Calculations on HgC2N3 (space group P-1) with HSE yield a calculated band gap of 3.71 eV.
Calculations on Be<sub>7</sub>Al<sub>2</sub>S<sub>10</sub> (space group C2) with GW (G0W0@r2SCAN) yield a calculated band gap of 3.85 eV.
With DD-r2SCANH with spin-orbit coupling, we obtain for LiAs2PO7 (space group P21) a calculated band gap of 7.33 eV.
With TASK, we obtain for Ba<sub>2</sub>SrBr<sub>6</sub> (space group I4/mmm) a calculated band gap of 6.79 eV.
With HSE, we obtain for PtPS (space group P21/c) a calculated band gap of 1.51 eV.
Calculations on Ga<sub>4</sub>SeS<sub>3</sub> (space group P3m1) with HSE yield a calculated band gap of 2.22 eV.
With r²SCAN, we obtain for ScRhBi (space group F-43m) a calculated band gap of 0.00 eV.
Calculations on TlC<sub>4</sub>N<sub>3</sub> (thallium tricyanomethanide) (space group R-3c) with HSE yield a calculated band gap of 3.92 eV.
Calculations on c-boron nitride with HSE yield a calculated band gap of 5.79 eV. When it is measured, the band gap is 6.5 eV (cubic, 300 K).
Calculations on ErSc<sub>3</sub>O<sub>6</sub> (space group I2<sub>1</sub>2<sub>1</sub>2<sub>1</sub>) with HSE (remark: 4f levels left out) yield a calculated band gap of 5.80 eV.
Calculations on BaSi<sub>6</sub>ON<sub>8</sub> (space group Imm2) with GW (G0W0@r2SCAN) yield a calculated band gap of 6.43 eV.
With HSE, we obtain for LiNbCl<sub>6</sub> (lithium hexachloroniobate) (space group R-3) a calculated band gap of 3.17 eV.
Calculations on α-LiGaO2 (space group R-3m) with HSE yield a calculated band gap of 5.95 eV. As measured, LiGaO2 (Pna21) has an optical gap of 5.6 eV (at an unstated temperature, on a sample made by ion exchange).
With HSE, we obtain for RbNaSn<sub>2</sub>P<sub>2</sub> (space group P-3m1) a calculated band gap of 0.98 eV.
With r²SCAN, we obtain for RbGeBrF3 (space group P1) a calculated band gap of 3.92 eV.
Calculations on MgAs2O4 (space group P42/mbc) with HSE yield a calculated band gap of 4.17 eV.
With HSE, we obtain for CsBr3 (space group Pnma) a calculated band gap of 3.27 eV.
Calculations on KBiTi<sub>2</sub>O<sub>6</sub> (space group P3) with HSE yield a calculated band gap of 4.70 eV. Measurements on K0.5Bi0.5TiO3 (alloy, P4mm) find an optical gap of 3.01 eV (ceramic, direct, UV-visible).
Calculations on SnAs<sub>2</sub>Se<sub>4</sub> (space group R-3m) with HSE yield a calculated band gap of 0.58 eV.
Calculations on Ba<sub>2</sub>HoBiO<sub>6</sub> (space group R-3) with HSE (remark: 4f levels left out) yield a calculated band gap of 3.81 eV.
With HSE, we obtain for TlSbPo<sub>2</sub> (space group R-3m) a calculated band gap of 0.00 eV.
Calculations on SiS2-type beryllium bromide with r2SCAN+rVV10 yield a calculated band gap of 5.84 eV.
With r2SCAN+rVV10, we obtain for double perovskite Cs<sub>2</sub>BiCuBr<sub>6</sub> a calculated band gap of 0.85 eV.
Calculations on HgV<sub>2</sub>O<sub>6</sub> (mercury(II) metavanadate) (space group C2/m) with HSE yield a calculated band gap of 3.16 eV.